{"compound": "K3NbO8", "space_group": "I-42m", "method": "DFT-PBEsol", "softest optical mode frequency at q = 0 (negative if unstable) [cm-1]": 26.97, "one-third of the trace of the high-frequency dielectric tensor": 2.810, "n_∞ (orientational average)": 1.676, "birefringence (n_e − n_o)": -0.004}
{"compound": "Nb2MoCu", "space_group": "P4/mmm", "method": "OFR2", "average volume per atom [Å³/atom]": 15.6}
{"compound": "Ga5AlN3As3", "space_group": "P3m1", "system": "+2.4% biaxial strain in the (0001) plane, other dimensions held", "method": "BEEF-vdW", "DOS within ~0.4 eV of E_F [states/eV per atom]": 0.108}
{"compound": "B2 ZnY", "space_group": "Pm-3m", "experiment": "C44 = 47.3 GPa (single crystal, single-crystal measurement), Debye temperature = 307 K (from the elastic constants, on a single crystal)", "method": "DFT-PBEsol", "elastic tensor component C44 [GPa]": 47.38, "ν (Hill average)": 0.276, "longitudinal wave velocity of the polycrystalline aggregate [km/s]": 4.399, "aggregate shear-wave velocity V_S [km/s]": 2.449, "Debye temperature Θ_D from the average sound velocity [K]": 290.7}
{"compound": "LiCuAlGaSe4", "space_group": "Aem2", "method": "r2SCANh", "calculated energy band gap [eV]": 1.55}
{"compound": "FeCoSn4", "space_group": "I422", "method": "optB86b-vdW", "formation energy per atom [eV/atom]": -0.07}
{"compound": "Na2AgF3", "space_group": "P-3m1", "method": "DFT-PBEsol", "average volume per atom [Å³/atom]": 13.0}
{"compound": "BaGd2Te3", "space_group": "C2/m", "method": "PET-OMat-S (machine-learned potential)", "average volume per atom [Å³/atom]": 34.6}
{"compound": "pyrochlore bismuth stannate", "space_group": "Fd-3m", "system": "under uniaxial strain of -2% in the [110] direction", "method": "DFT-r2SCAN", "average volume per atom [Å³/atom]": 13.6}
{"compound": "HgZn3S2Se2", "space_group": "Pmm2", "method": "DFT (LDA)", "m_h* (harmonic average over directions) [m_e]": 0.225}
{"compound": "LiHfPd2", "space_group": "Fm-3m", "method": "DFT-PBEsol", "elastic tensor component C44 [GPa]": 37.12, "ν (Hill average)": 0.456}
{"compound": "Ni3Pt2Ag", "space_group": "Cm", "method": "GAM", "magnetization M [μB/atom]": 0.45}
{"compound": "BaSrMnO4", "space_group": "I4mm", "method": "DFT-r2SCAN", "formation energy per atom [eV/atom]": -2.71}
{"compound": "Pt5Ni3", "space_group": "P4/mmm", "system": "alternating spin-up and spin-down (110) planes", "method": "DFT-PBEsol", "magnetization M [μB/atom]": 0.00}
{"compound": "AlB2N2Sb", "space_group": "Imm2", "system": "using the AlB2N2As cell parameters", "method": "DFT-PBEsol", "DOS within ~0.2 eV of E_F [states/eV per atom]": 0.171}
{"compound": "Cs2VCl5Br", "space_group": "I4mm", "method": "PET-OMat-S (machine-learned potential)", "formation energy per atom [eV/atom]": -1.73}
{"compound": "Ga5ScN6", "space_group": "Pmm2", "method": "DFT (LDA)", "average electron effective mass [m_e]": 0.23}
{"compound": "FePtNi4", "space_group": "C2/m", "method": "PBEsol+DMFT", "maximum long-time d-shell magnetic moment in the paramagnetic phase [Bohr magnetons]": 2.586, "largest instantaneous d-shell moment m_inst [Bohr magnetons]": 2.802}
{"compound": "chalcopyrite zinc germanium arsenide", "space_group": "I-42d", "system": "at 1 gigapascals", "experiment": "ZnGeAs2 (chalcopyrite, I-42d) at ambient pressure: hole mass = 0.4 m_e", "method": "DFT-PBEsol", "remark": "doubtful: the gap is so narrow that the bands may be inverted", "m_h* (harmonic average over directions) [m_e]": 0.047}
{"compound": "NaHTe", "space_group": "P2_1/m", "method": "DFT (LDA)", "softest optical mode frequency at q = 0 (negative if unstable) [cm-1]": -178.6}
{"compound": "Ti2Mn2Ir2AlGe", "space_group": "P-4m2", "method": "PET-OMat-S (machine-learned potential)", "softest optical mode frequency at q = 0 (negative if unstable) [cm-1]": 116.1}
{"compound": "Hg4SSeTe2", "space_group": "I-4", "system": "+1.6% biaxial strain parallel to (100)", "method": "N12", "average volume per atom [Å³/atom]": 31.6}
{"compound": "SiCN2", "space_group": "Pmn21", "method": "rev-vdW-DF2", "formation energy per atom [eV/atom]": -0.10}
{"compound": "Hf4CAs", "space_group": "I4_1md", "method": "MS0", "DOS within ~0.4 eV of E_F [states/eV per atom]": 0.424}
{"compound": "Mg2ZrNi4Ge", "space_group": "P4/mmm", "system": "on the lattice of Mg2ZrRh4Ge", "method": "DFT-HSE06", "DOS within ~0.2 eV of E_F [states/eV per atom]": 0.460}
{"compound": "WAl8", "space_group": "I4/mmm", "method": "DFT-HSE06", "softest optical mode frequency at q = 0 (negative if unstable) [cm-1]": 103.7}
{"compound": "Co3CuAl4", "space_group": "P2/m", "system": "under uniaxial strain of +3.6% in the [001] direction", "method": "DFT-r2SCAN", "longest Co bond length in the first coordination shell [Å]": 2.946, "average lateral strain [%]": -0.689}
{"compound": "GeO2", "space_group": "Ama2", "experiment": "GeO2 (rutile, P42/mnm): band gap = 4.68 eV (10 K, optical absorption)", "method": "DD-RSH-CAM", "calculated direct gap E_g,dir [eV]": 8.479, "median ħω of optical transitions [eV]": 15.63}
{"compound": "KSrSiO3F", "space_group": "P-6m2", "method": "SevenNet-0 (machine-learned potential)", "average volume per atom [Å³/atom]": 19.0}
{"compound": "Zr2Ag", "space_group": "Cmmm", "method": "DFT-PBEsol", "mass per unit volume [g cm⁻³]": 8.024, "mean nearest-neighbour distance [Å]": 2.975, "lattice parameter a [Å]": 4.258, "cell length b [Å]": 13.14, "c [Å]": 4.297, "⟨d_NN⟩ (Zr site, 12-fold coordination) [Å]": 3.057}
{"compound": "LaSiO", "space_group": "R-3m", "method": "DFT-PBEsol", "formation energy per atom [eV/atom]": -2.19}
{"compound": "Ba3Cu6SiGe2", "space_group": "C2/m", "system": "+0.75% biaxial strain in the (001) plane", "method": "DFT-HSE06", "remark": "doubtful", "strain energy E_s [meV atom⁻¹]": 1.338}